Calculated properties

formula  symmetry  system  functional  V/N [Å³/atom]  experiment
δ-WN  -  -  r²SCAN  10.2  volume 10.23 Å³/atom (diffraction)
RhHfP  No. 62  -  HSE03  14.9  -
SiBr4  No. 15  -  HSE06+D3  37.8  SiBr4 (P21/c): volume 33.91 Å³/atom (147 K, diffraction)
Hf3C2Sb  No. 194  (0001) in-plane biaxial strain of +1.5%  LDA  15.3  -
CSe2  Cmce  -  r²SCAN+rVV10  28.3  -
SiS  No. 74  -  r²SCAN+D3(BJ)  23.6  -
Pd5V4Nb  No. 123  -  PET-OMat-S (machine-learned potential)  14.7  -
AlCo2V  No. 123  -  r²SCAN  11.7  -